First-principles data

AuKRbAs (No. 40) by HSE06 => calculated lowest direct bandgap 1.60 eV, calculated band gap with SOC 1.51 eV, calculated lowest direct bandgap including spin-orbit interaction 1.51 eV
C15H15Br2Cu2N3O3 (P-1) by r²SCAN+rVV10 => elastic stiffness C45 0.2 GPa, elastic stiffness C46 -1.5 GPa, elastic stiffness C56 0.8 GPa
CuAs (No. 194) by r2SCAN => copper 3d density of states at the Fermi energy per eV per copper atom 0.17, arsenic 4s density of states at the Fermi energy per eV per arsenic atom 0.041, arsenic 4p density of states at the Fermi energy per eV per arsenic atom 0.56
2H-niobium(IV) selenide (No. 194) by r²SCAN+rVV10 (remark: metallic, and in good metals electrons carry most of the heat) => bulk modulus divided by modulus of rigidity 1.66, speed of longitudinal sound waves 3.61 km s⁻¹, shear sound velocity 2.09 km s⁻¹, average sound velocity 2.32 km s⁻¹, Debye temp. 245 K, lower limit of lattice thermal conductivity 0.55 W/mK [measured: Debye temperature = 224 K (layered hexagonal, single crystal, calorimetric, specific heat)]
cesium beryllium borate fluoride (CsBe₂(BO₃)F₂) (No. 155) by r2SCAN => me* 0.52 m₀
Li2HgZnF8 (C2/m) by r2SCAN => DOS at the Fermi level (SOC included) 0.25 per eV per atom
InBiTeS₂ (No. 11) by r²SCAN+rVV10 => formation energy relative to the convex hull 110 meV/atom, E_coh per atom 3.22 eV per atom, density 6.04 g/cm³, formation energy per atom including spin-orbit coupling -0.389 eV per atom
In3CrF6 (R-3) by r²SCAN+U => elastic stiffness C11 47.4 GPa, elastic stiffness C12 17.8 GPa, elastic stiffness C13 13.8 GPa, elastic stiffness C33 42.1 GPa, elastic stiffness C44 4.7 GPa, elastic stiffness C14 1.7 GPa